According to GGA-PBEsol, YCoO$_3$ in R$\bar{3}$c (remark: doubtful: the gap is so narrow that the bands may be inverted) has a CBM effective mass of 4.06 m_e.
In experiments on CdF2 (C1 (fluorite), Fm-3m), the refractive index is 1.56 (at 589 nm). In experiments on CdF2 (fluorite, Fm-3m), the electronic permittivity is 2.4. At the GGA-PBE level, CdF$_2$ in P4$_2$/mnm shows a lowest zone-centre optic mode frequency (negative when imaginary) of 46.07 cm-1, an average ε$_∞$ of 2.582, an isotropically averaged refractive index n(λ → ∞) of 1.607 and a refractive index difference n$_e$ − n$_o$ of 0.044.
According to SevenNet-l3i5 (machine-learned potential), Mo4S7Se in R3m has an atomic volume of 18.9 Å^3/atom.
According to SevenNet-l3i5 (machine-learned potential), ScYN$_2$ in P4/mmm (remark: without LO-TO splitting) has a highest optical phonon frequency at Γ of 506 cm-1.
At the GGA-PBE level, an isolated sheet of In$_5$GaSe$_6$ shows a computed electronic band gap of 1.46 eV.
According to r²SCAN, K$_2$RhF$_6$ in P$\bar{3}$m1 (remark: without LO-TO splitting) has a highest optical phonon frequency at Γ of 586 cm-1.
At the SevenNet-l3i5 (machine-learned potential) level, Cd$_3$InGaO$_6$ in R3m (remark: without LO-TO splitting) shows a highest optical phonon frequency at Γ of 592 cm-1.
At the LAK level, elpasolite Cs2NaSbCl6 shows an atomic volume of 30.9 Å^3/atom.
At the vdW-DF level, TiWO$_5$ in Amm2 (biaxial ε$_∥$ = -4.5%, (100) plane) shows an electronic density of states near the Fermi level (within about 0.2 eV) of 0.108 states/eV per atom.
According to RPBE, ordered NaMg$_{0.5}$Hg$_{0.5}$ in P6$_3$/mmc has an atomic volume of 29.2 Å^3/atom.
Measurements on unstrained GeSb2Te4 (stable, layered, R-3m) find a = 4.24, c = 41.125 Å and a density of 6.467 g/cm³ (calculated from lattice parameters). According to GGA-PBEsol, GeSb2Te4 in R-3m (+1% uniaxial strain along [1-100]) has a cell parameter a of 4.272 Å, a c of 38.71 Å, a volumetric mass density of 6.781 g/cm3, a mean NN distance of 2.973 Å, a d$_{min}$(Te–first shell) of 2.933 Å and a longest Te–X distance (X = first-shell neighbor) of 3.245 Å.
According to GGA-PBEsol, NiZnO$_2$ in P$\bar{4}$m2 (remark: not the ground state) has a volumetric mass density of 5.763 g/cm3, a mean NN distance of 1.930 Å, a cell parameter a of 3.296 Å, a c of 4.139 Å and a mean bond length between the Ni site and its 4 nearest neighbours of 1.914 Å.
According to GGA-PBEsol, FeCo6 in R-3m (+0.75% biaxial strain in the (0001) plane) has a magnetization M of 1.73 μ_B/atom.
According to r²SCAN0, KScHf$_2$O$_6$ in Amm2 has a computed E$_g$^dir of 6.641 eV.
According to GGA-PBEsol, AgLiBeS2 in I-4m2 has an atomic volume of 14.9 Å^3/atom.
According to PET-OMat-S (machine-learned potential), TiWIn6 in C2/m has a Hill shear modulus of 32.26 GPa, a VRH Young's modulus of 84.81 GPa, a Voigt-Reuss-Hill Poisson ratio ν$_{VRH}$ of 0.315, a polycrystalline P-wave velocity of 3.629 km s⁻¹, a transverse sound velocity v$_t$ of the polycrystalline aggregate of 1.887 km s⁻¹ and a θ$_D$ from the mean sound velocity of 227.6 K.
According to HSE06@PBE, Ga$_3$P$_2$As in P3m1 (sheared by +5.4% between the [1$\bar{1}$00] and [0001] axes) has a computed electronic band gap of 1.65 eV.
When unstrained Ti (P63/mmc) is measured, the volume is 17.66 Å³/atom (diffraction). According to DFT-LDA, alpha-Ti (biaxial ε$_∥$ = +1.6%, (0001) plane) has an atomic volume of 16.5 Å^3/atom.
At the SevenNet-0 (machine-learned potential) level, an isolated sheet of PtSe$_2$ shows an average in-plane Young's modulus Y$_{2D}$ of 18.29 N/m.
According to SevenNet-l3i5 (machine-learned potential), ordered In$_{0.75}$Al$_{0.25}$ in P$\bar{6}$m2 has a heat of formation of 0.10 eV atom⁻¹.
At the r²SCAN level, InGaAsSb in Pmm2 shows a cell parameter a of 4.297 Å, a lattice constant b of 4.336 Å, a c of 6.159 Å, a volumetric mass density of 5.516 g/cm3 and a mean NN distance of 2.591 Å.
According to GGA-PBE, MnFeNi6 in P4/mmm has a heat of formation of -0.12 eV atom⁻¹.
According to DFT-LDA, ZnPb$_3$O$_4$ in P4mm has a hole effective mass (harmonic mean over directions) of 2.051 m_e.
Measurements on unstrained BaSnO3 (Pm-3m) find a volume of 13.87 Å³/atom (diffraction). At the rigid-ion Morse (force field) level, cubic BaSnO$_3$ in Pm$\bar{3}$m (uniaxial strain ∥ [110]: -1.5%) shows an atomic volume of 13.9 Å^3/atom.
According to r²SCAN, La$_2$NiO$_4$ in Fmmm (sheared by +6.75% between the [001] and [110] axes) (remark: doubtful: the cell's symmetry or starting geometry may have kept it from a lower structure) has a longest La–X distance (X = first-shell neighbor) of 2.845 Å.
At the PBE+D3 level, Li$_5$PH$_2$ in P4/mmm shows a CBM effective mass of 0.47 m_e.
At the PBE+U level, NiCr$_2$PtO$_6$ in Cmmm shows a magnetization M of 0.63 μ_B/atom.
At the MACE-MPA-0 (machine-learned potential) level, TaWCN in R3m (remark: without LO-TO splitting) shows a highest optical phonon frequency at Γ of 496 cm-1.
At the HSE06@PBE level, PtPdSe3S in P21 (-1.5% uniaxial strain along [010]) shows a computed electronic band gap of 1.14 eV.
According to GFN1-xTB (tight binding), Al4As3P in P3m1 has an elastic stiffness coefficient c$_{44}$ of 24.08 GPa, a Voigt-Reuss-Hill Poisson ratio ν$_{VRH}$ of 0.307, an empirically estimated Vickers hardness of 4.543 GPa, a polycrystalline P-wave velocity of 5.553 km s⁻¹, a transverse sound velocity v$_t$ of the polycrystalline aggregate of 2.930 km s⁻¹ and a θ$_D$ from the mean sound velocity of 350.5 K.
According to DFT-LDA, Sc$_3$GaO$_6$ in R3 (uniaxial strain ∥ [1$\bar{1}$00]: +3.6%) (remark: doubtful) has a CBM effective mass of 1.98 m_e.
According to PBE+U, Gd2La2Ni3O10 in I4/mmm has a cell parameter a of 3.834 Å and a c of 27.72 Å.